First-principles data

crystal, symmetry, system, theory, remark, volume [Å³ per atom], measured
cubic Rb2UBr6, "Fm-3m, #225", +3% (001) biaxial strain, r²SCAN, -, 37.9, -
CuAuLi8, I41/a, -, r2SCAN+SOC, -, 15.9, -
orthorhombic Cu2CoI4, "Fmm2, #42", +2.25% (001) biaxial strain, MACE-MPA-0 (machine-learned potential), -, 32.4, -
hexagonal iron monoboride, "P-6m2, #187", -, PET-OMat-S (machine-learned potential), -, 8.1, "FeB (Pnma): volume 8.23 Å³/atom (300 K, diffraction)"
monoclinic Ge2HCl5, "P2_1/c, #14", -, r2SCAN+D3(BJ), -, 26.8, -
orthorhombic CH3Cl, "Cmc2_1, #36", pressurized to 3 GPa, rVV10, -, 9.6, -
orthorhombic ordered SnS0.75Te0.25, "Cmmm, #65", pressurized to 4 GPa, GGA-PBEsol, -, 23.8, -
orthorhombic CuGe2SSe2, "Imm2, #44", -, MACE-MPA-0 (machine-learned potential), -, 19.8, -
cubic In2Ga2PAs3, "F-43m, #216", -, GGA-PBEsol, -, 24.8, -
rhombohedral manganese selenide, "R-3m, #166", -, GGA-PBEsol, -, 18.6, MnSe (P63mc): volume 24.70 Å³/atom (diffraction)
cubic PtAg3, "Pm-3m, #221", -, r2SCAN+SOC, -, 16.6, -
tetragonal CdMgSTe, "I-4m2, #119", pressurized to 6 GPa, PET-OMat-S (machine-learned potential), -, 21.8, -
Si4Ge3Sn, Amm2, at 1 GPa, r²SCAN, -, 22.5, -
cubic TiFe4Ir, "F-43m, #216", -, r²SCAN, doubtful, 12.9, -
tetragonal Ti2Cr, "I4/mmm, #139", -1.5% (001) biaxial strain, LDA, -, 13.8, -
tetragonal CdHgMgTe3, "I4mm, #107", pressurized to 1 GPa, BEEF-vdW, -, 28.6, -
rhombohedral BaZnC2O6, "R-3m, #166", -, MACE-MPA-0 (machine-learned potential), -, 13.0, -
orthorhombic chlorine pentafluoride, "Cmc2_1, #36", -, HSE06+D3, doubtful: two programs disagree under rev-vdW-DF2, 14.4, -
tetragonal CdTiN2, "I4_1/amd, #141", -, PET-OMat-S (machine-learned potential), -, 11.7, -
NaBaLaBr6, P3, -, AM05, -, 30.5, -
Hg2Mg3Se3Te2, Cm, -, MACE-MPA-0 (machine-learned potential), -, 31.3, -
orthorhombic TiNb2, "Cmcm, #63", -1% (100) biaxial strain, r²SCAN, -, 17.5, -
triclinic SrAg2SnS3Se, "P1, #1", -, HSE, -, 25.2, -
hexagonal chromium(II) selenide, "P6_3/mmc, #194", -, r²SCAN, -, 19.3, volume 17.97 Å³/atom (diffraction)